monoclinic HfGeTe4 in #12
functional: r2SCAN+rVV10
V/N: 33.0 Å^3/atom
observed: HfGeTe4 (Cmc21): volume 29.03 Å³/atom (290 K, diffraction)

orthorhombic Sr-Ga-Sn compound Sr2GaSn in #38
functional: DFT (PBEsol)
logarithmically averaged phonon energy ħω_log: 9.9 meV
twice the first moment of the Eliashberg function α²F(ω): 28 meV²